First-principles data

* Nb<sub>2</sub>TaAu<sub>2</sub> (space group I4/mmm, no. 139): PET-MAD-S 1.6 (machine-learned potential) E<sub>form</sub> -0.2 eV atom⁻¹
* GdLi<sub>2</sub>Au<sub>3</sub> (space group P4/mmm, no. 123): DFT (LDA) average DOS within approximately ±0.2 eV of the Fermi level 0.531 states/eV per atom, spin polarization around the Fermi energy -14.12 %, maximum site-projected spin moment 6.934 μ_B
* BiSbO4 (space group Cmmm): DFT-r2SCAN computed minimum direct band gap 2.396 eV
* β-indium monoselenide, uniaxial [0001] strain of +2%, laterally clamped: PET-MAD-S 1.6+D3(BJ) (machine-learned potential) (remark: without LO-TO splitting) highest optical phonon frequency at Γ 232 cm-1; vs measured: unstrained InSe (P63/mmc): highest zone-centre phonon 227 cm⁻¹ (micro-Raman at room temperature)
* Na<sub>6</sub>CdSn<sub>2</sub> (space group C2/m, no. 12): AM05 volume per atom 29 Å3/atom
* Mg<sub>4</sub>In<sub>3</sub>Cd (space group P4/mmm, no. 123): DFT-HSE06 average DOS within approximately ±0.2 eV of the Fermi level 0.334 states/eV per atom
* alpha-Bi<sub>2</sub>SeO<sub>5</sub>: HSE06+D3(BJ) computed E<sub>gap</sub> 4.1 eV
* Cd2CrAl3O8 (space group R-3m): MACE-MPA-0 (machine-learned potential) volume per atom 11 Å3/atom
* LaCuF<sub>6</sub> (space group R-3m, no. 166): DFT-r2SCAN (remark: doubtful) conduction-band effective mass 1.25 mₑ
* zirconium(IV) sulfide (space group P6<sub>3</sub>mc, no. 186): r2SCAN+D3(BJ) volume per atom 23 Å3/atom
* TaPd<sub>2</sub>Au (space group I4/mmm, no. 139), cell parameters taken from TaPd<sub>2</sub>Cu: PET-OMat-S (machine-learned potential) incompressibility 291 GPa
* CaLaInSn (space group Amm2, no. 38): DFT-r2SCAN polycrystalline transverse sound velocity 2.246 km/s, Debye temperature from elastic constants 234.6 K